Computed values

With r²SCAN+rVV10, we obtain for Sn2Cd3TeI4Br4 in P-3m1 a theoretical bandgap energy of 0.67 eV. Calculations on MgIn2Se4 in Fd-3m with r²SCAN+rVV10 yield a theoretical bandgap energy of 1.51 eV. Calculations on Zr2Pd9Hg in P4/mmm with r²SCAN yield a theoretical bandgap energy of 0.00 eV. With r²SCAN, we obtain for WTaRu2O8 in Imm2 a theoretical bandgap energy of 0.00 eV. With HSE06, we obtain for ordered Ga0.5Al1.5O3 in Cm a theoretical bandgap energy of 4.78 eV. Experiment gives Ga0.5Al1.5O3 (alloy, R-3c) a band gap of 7.88 eV (film, XPS energy-loss onset). Calculations on ZrGaBa2O5F in P4mm with HSE06 yield a theoretical bandgap energy of 4.01 eV. With G0W0 with spin-orbit coupling, we obtain for AlInO3 in C2/m a theoretical bandgap energy of 5.20 eV. With optB86b-vdW, we obtain for WSeS in P321 a theoretical bandgap energy of 1.08 eV. In the lab, WSeS (P3m1) shows an optical gap of 1.9 eV (film, 1 layer, 0 K, photoluminescence). With HSE06, we obtain for PbCa17O18 in P4/mmm a theoretical bandgap energy of 2.99 eV. Calculations on TiLuSi in I4/mmm with PBEsol yield a theoretical bandgap energy of 0.00 eV. Calculations on Zr2HfSc6 in Amm2 with PBEsol yield a theoretical bandgap energy of 0.00 eV. Calculations on VGa3O7 in R3m with HSE06 yield a theoretical bandgap energy of 5.00 eV.